Calculated properties

DFT (PBE) run on tetragonal RbInTe2 in I4/mcm, no. 140 finished: cell volume per atom = 38.4 Å^3/atom
HSE06@PBE run on monoclinic SiGe in Cm, no. 8 finished: calculated lowest direct band-gap energy E_dir = 1.285 eV
GFN1-xTB (tight binding) run on rhombohedral InGa3P4 in R3m, no. 160, biaxially strained by -3% in the (0001) plane finished: strain energy = 20.26 meV/atom, direction-averaged in-plane stress σip (positive for tension) = -4.889 GPa
DFT (PBE) run on TiSnF8, freestanding sheet, biaxially strained in plane by -2% finished: strain energy = 9.888 meV/atom, avg. in-plane σ2D (tension > 0) = -2.440 N/m
vdW-DF2 run on monoclinic GeSi2O6 in C2, no. 5, biaxially strained by -4.5% in the (001) plane (remark: doubtful) finished: orientationally averaged effective hole mass (harmonic average) = 2.507 m0
DFT (PBEsol) run on trigonal SnTiO4 in P-3m1, no. 164, cell parameters taken from GeTiO4 (remark: doubtful) finished: calculated electronic band gap = 3.70 eV
r2SCAN meta-GGA run on tetragonal YScN2 in P4/mmm, no. 123 finished: orientationally averaged effective hole mass (harmonic average) = 0.364 m0, Voigt–Reuss–Hill shear modulus = 142.7 GPa, polycrystalline Young's modulus (Hill) = 340.9 GPa, elastic tensor component C11 = 377.8 GPa, elastic tensor component C12 = 84.24 GPa
DFT (PBE) run on rhombohedral K2MoCl3Br3 in R3m, no. 160 finished: unit-cell parameter a = 7.348 Å, lattice parameter c = 17.80 Å, calculated density = 3.113 g cm⁻³, average nearest-neighbor distance ⟨dNN⟩ = 2.721 Å
HSE06@PBE run on orthorhombic perovskite cadmium metastannate, +1.5% uniaxial deformation along [010] finished: calculated electronic band gap = 2.43 eV [experiment: unstrained CdSnO3 (Pnma): band gap = 3.0 eV (powder)]
r2SCAN meta-GGA run on monoclinic AgHgSbS3 in Cc, no. 9 finished: calculated density = 6.039 g cm⁻³, average nearest-neighbor distance ⟨dNN⟩ = 2.441 Å, unit-cell parameter a = 6.940 Å, cell parameter along the b axis = 11.64 Å, lattice parameter c = 7.927 Å, β (conventional cell) = 115.3 degrees
r2SCAN meta-GGA run on monoclinic Ti3IrSi4 in Pm, no. 6, biaxially strained by +0.5% in the (001) plane finished: maximum first-shell bond length around iridium = 2.666 Å, out-of-plane strain normal to (001) = -0.581 %
PBE+D3(BJ) run on monoclinic antimony(III) selenide in C2/m, no. 12 finished: cell volume per atom = 26.1 Å^3/atom [experiment: Sb2Se3 (Pnma): volume = 27.09 Å³/atom (diffraction)]
WC run on cubic calcium fluoride in Fm-3m, no. 225, biaxially strained by -1% in the (001) plane finished: lowest ω_opt(Γ) (< 0 if imaginary) = 266.0 cm-1
WC run on Pb2HfTiO6 in Pmm2 (remark: doubtful) finished: orientationally averaged effective hole mass (harmonic average) = 0.499 m0
DFT-LDA run on monoclinic Ca3SO6 in P21/m, no. 11 finished: cell volume per atom = 12.9 Å^3/atom
DFT (PBE) run on Fe2IrB2 in Pnnm finished: calculated gap between occupied and unoccupied bands at the sampled k-points (may overestimate the band gap, reported as 0 below 0.1 eV) = 0.00 eV
DFT (PBE) run on monoclinic ZrTiSi2 in P21/m, no. 11, biaxially strained by +1% in the (010) plane finished: unit-cell parameter a = 5.235 Å, cell parameter along the b axis = 3.696 Å, lattice parameter c = 6.879 Å, calculated density = 4.874 g cm⁻³, average nearest-neighbor distance ⟨dNN⟩ = 2.556 Å, minimum first-shell distance around Si = 2.430 Å
r²SCAN+D3(BJ) run on laurite (ruthenium disulphide), initially in the pyrite phase finished: unit-cell parameter a = 5.608 Å, calculated density = 6.223 g cm⁻³, average nearest-neighbor distance ⟨dNN⟩ = 2.235 Å, minimum distance from Ru to any other atom = 2.350 Å [experiment: a = 5.61 Å (laurite), density = 6.211 g/cm³ (laurite, calculated from X-ray cell)]
WC run on orthorhombic CuNiF4 in Cmmm, no. 65, -3% uniaxial deformation along [100] finished: density of states within about 0.2 eV of the Fermi energy = 0.811 states/eV per atom, spin polarization ratio near the Fermi energy = 11.59 %, largest local magnetic moment (spin contribution) = 1.591 μB
vdW-DF run on orthorhombic MgZnTe2 in Pmn21, no. 31 finished: calculated electronic band gap = 1.81 eV
DFT (PBE) run on trigonal Al6P2NAs3 in P31m, no. 157 finished: calculated density = 3.225 g cm⁻³, average nearest-neighbor distance ⟨dNN⟩ = 2.215 Å, unit-cell parameter a = 6.625 Å, lattice parameter c = 6.267 Å, first-shell ⟨d⟩ at the Al site = 2.258 Å
PET-OMAD-S (machine-learned potential) run on AlVC2 in P3m1, -2% biaxial strain in the (0001) plane finished: cell volume per atom = 10.1 Å^3/atom
MACE-MPA-0+D3(BJ) (machine-learned potential) run on orthorhombic SnGe2SiO8 in Cmm2, no. 35, biaxially strained by +1% in the (001) plane finished: cell volume per atom = 9.9 Å^3/atom
r2SCAN meta-GGA run on trigonal VSSe in P3m1, no. 156 (remark: doubtful) finished: magnetization M = 0.30 μB per atom